First-principles data

ZrTiO4, (001) film, about 8 Å thick ({001} on the underlying tetragonal axes), with Se for the outermost O / HSE06 / computed electronic band gap: 1.9 eV
α-cristobalite germanium dioxide, aluminum at the germanium position (Al_Ge), on 1 of 8 sublattice sites / PBEsol+D3(BJ) / net spin magnetisation per cell: 0.963 μ_B / maximum site-projected spin moment: 0.180 μ_B
strontium sulfide, slab cut parallel to the (001) plane, about 12 Å thick, with lead in place of the outermost strontium / PBE / ionization energy: 4.7 eV
WNb (Cmmm), (100) surface, 8.0 Å thick film / LDA / nearest-neighbor distance averaged over all atoms: 2.655 Å / film thickness measured between the outermost atomic centers: 6.278 Å / minimum nearest-neighbour distance: 2.600 Å
CuPt-ordered GaP₀.₅As₀.₅ (R3m), (112̄0) surface, 5.9 Å thick film / r²SCAN / ionization energy: 5.4 eV
Tl₃AsSeS₂ (Cm) / PBE (remark: doubtful: it includes the strain energy of another functional's geometry) / ΔEf: -0.3 eV atom⁻¹
GeSi5 (P-1) / PBE / unit-cell edge length a: 3.899 Å / length of lattice vector b: 6.754 Å / lattice constant c: 10.29 Å
Ag₃Cd (P6₃/mmc), (0001) surface, 4.8 Å thick film / PBEsol (remark: doubtful) / density of states within about 0.2 eV of the Fermi energy: 0.417 states/eV per atom
ordered NiGe₀.₅Si₀.₅ (P2₁/m) / PBEsol / ΔEf: -0.5 eV atom⁻¹
Si7Ge (P-43m) / LDA / polycrystalline shear modulus in the Voigt-Reuss-Hill approximation: 64.97 GPa / isotropic Young's modulus in the Voigt–Reuss–Hill (VRH) scheme: 158.4 GPa / ΔH_mix from the Fd3̄m end members Si and Ge: 4.816 meV atom⁻¹ / νH: 0.219 / estimated Vickers hardness (empirical correlation): 9.810 GPa / longitudinal acoustic velocity (polycrystalline average): 8.005 km s⁻¹
Ga4Te2SeS, sheet / LDA (remark: doubtful) / electron affinity χ: 4.2 eV
C49 hafnium disilicide, germanium at the silicon position (Ge_Si) (next to 4 Hf and 4 Si), x_Ge = 5% / PBEsol / unit-cell edge length a: 3.667 Å / length of lattice vector b: 14.43 Å / lattice constant c: 3.644 Å / avg. dopant–NN distance (8 neighbors): 2.708 Å / relative change in volume per atom: 0.508 %
BiF3 (Pnma), (001) surface, 7.6 Å film / PET-MAD-S 1.6 (machine-learned potential) / surface energy: 0.5 J/m²
SnSi2Ge5 (P-42m) / PBE / atomic volume: 24 A^3/atom
ordered ZnS₀.₅Se₀.₅ (R3m), (112̄0) surface, 3.9 Å thick film / r2SCAN+rVV10 (remark: doubtful: it includes the strain energy of another functional's geometry) / surface energy: 0.5 J/m²
titanium dioxide, slab cut parallel to the (110) plane, slab thickness of about 10 Å / HSE03 / electron affinity χ: 5.7 eV
LaFe₄P₁₂ (Im3̄), ruthenium at the iron position (Ru_Fe), x_Ru = 12.5% / PBE / density of states within about 0.4 eV of the Fermi energy: 0.274 states/eV per atom
RhCo (P6̄m2), neutral rhodium-on-cobalt antisite defect (Rh_Co), 36-atom supercell / PBE / density of states within about 0.4 eV of the Fermi energy: 1.233 states/eV per atom / spin polarization near EF: -13.47 % / net spin magnetisation per cell: 42.41 μ_B / maximum site-projected spin moment: 2.004 μ_B
Ba₂CuHgS₄ (P4/mmm), neutral copper-site vacancy (V_Cu), 32-atom host supercell, chemical potentials taken from the elemental phases / r²SCAN / energy of formation: 0.9 eV
tetragonal hafnium oxide, (100) surface, 9.0 Å thick film / r²SCAN / ionization energy: 5.3 eV
ordered Sn₀.₀₆₂₅Ge₀.₈₁₂₅Si₀.₁₂₅ (P3m1), neutral hydrogen interstitial defect (Hᵢ), 64-atom supercell / PBE / largest atomic shift in the host crystal: 0.586 Å
MgCoGeO₄ (Imma), gallium at the germanium position (Ga_Ge), on 1 of 4 sublattice sites / PBEsol (remark: doubtful) / net spin magnetisation per cell: 0.000 μ_B / maximum site-projected spin moment: 2.428 μ_B
zinc-blende CuCl (F-43m) / PBE / computed lowest direct bandgap: 0.658 eV; vs measured: optical gap 3.2 eV (Z3 exciton absorption)
ZrSn₂S₆ (C2/m), 2D sheet, 2-layer-thick film / rev-vdW-DF2 / electron affinity χ: 6.0 eV